Computed values

orthorhombic TiZr2Pb3O9 (No. 38) by r2SCAN0 (remark: doubtful: the step to a band edge, which was taken from another method's bands, may not hold here) -> calculated direct band gap 5.106 eV
orthorhombic GeSi7 (No. 38) by GFN1-xTB (tight binding) (remark: doubtful: the gap is so narrow that the bands may be inverted) -> me* 0.29 mₑ
hexagonal Mo3WTe8 (No. 187) by rev-vdW-DF2 -> density ρ 8.130 g/cm^3, average nearest-neighbor distance 2.733 Å, lattice parameter a 3.535 Å, lattice parameter c 28.17 Å, average distance from the Te site to its 3 nearest neighbors 2.733 Å
RbI (P63/mmc), at 1 GPa, started as wurtzite by PBE -> density ρ 3.019 g/cm^3, average nearest-neighbor distance 3.533 Å, shortest Rb nearest-neighbor distance 3.533 Å; vs measured: RbI (phase not stated) at ambient pressure: density = 3.602 g/cm³ (single crystal, 180 K)
orthorhombic ZrW3Se8 (No. 25) by r2SCAN (remark: doubtful: it includes the strain energy of another functional's geometry) -> enthalpy of formation -0.7 eV/atom
hexagonal Nb5TaN6 (No. 174) by r2SCAN -> volume 11 Å³ per atom
tetragonal NbTa5Sb2 (No. 115), biaxial ε∥ = -1%, (001) plane by r2SCAN -> volume 18 Å³ per atom
rhombohedral WHfC2 (No. 166), (11-20) in-plane biaxial strain of +2.4%, no out-of-plane cell relaxation by PET-MAD-S 1.6 (machine-learned potential) -> strain energy 23.78 meV per atom, avg. in-plane stress (+ = tension) 13.43 GPa
tetragonal HfSiO4 (No. 109) by TPSS -> calculated direct band gap 3.524 eV
orthorhombic CoNiN2Cl2 (No. 38), in the NiZnN2Cl2 lattice by rev-vdW-DF2 -> net magnetization 0.1 μB per atom
rhombohedral CuLiCl2 (No. 166), pressurized to 3 GPa by MACE-MPA-0 (machine-learned potential) -> volume 16 Å³ per atom
tetragonal TiHfSr2O6 (No. 123) by SevenNet-l3i5 (machine-learned potential) -> volume 13 Å³ per atom
Cs2Cd2I3Br3 (R-3m) by SevenNet-0 (machine-learned potential) -> bulk modulus K 23 GPa
cubic Co4CdMgO8 (No. 216), biaxial ε∥ = -0.75%, (110) plane by PBE -> density ρ 5.830 g/cm^3, average nearest-neighbor distance 1.944 Å, minimum first-shell distance around Mg 2.004 Å, distance from Mg to its farthest first-shell neighbor 2.015 Å, relative change in the (110) interplanar spacing 0.742 %
tetragonal VCeO4 (No. 141), biaxial ε∥ = -1.6%, (100) plane by PBE -> lattice parameter c 6.372 Å, density ρ 4.931 g/cm^3, average nearest-neighbor distance 1.835 Å, minimum first-shell distance around Ce 2.352 Å, distance from Ce to its farthest first-shell neighbor 2.493 Å, relative change in the (100) interplanar spacing 0.860 %; vs measured: unstrained VCeO4 (wakefieldite, zircon type, I41/amd): density = 4.8 g/cm³ (calculated from X-ray cell, natural mineral with small Pb content); unstrained VCeO4 (zircon, I41/amd): a = 7.399, c = 6.482 Å (powder XRD)
orthorhombic Al2ScYO6 (No. 44) by PBEsol -> volume 10 Å³ per atom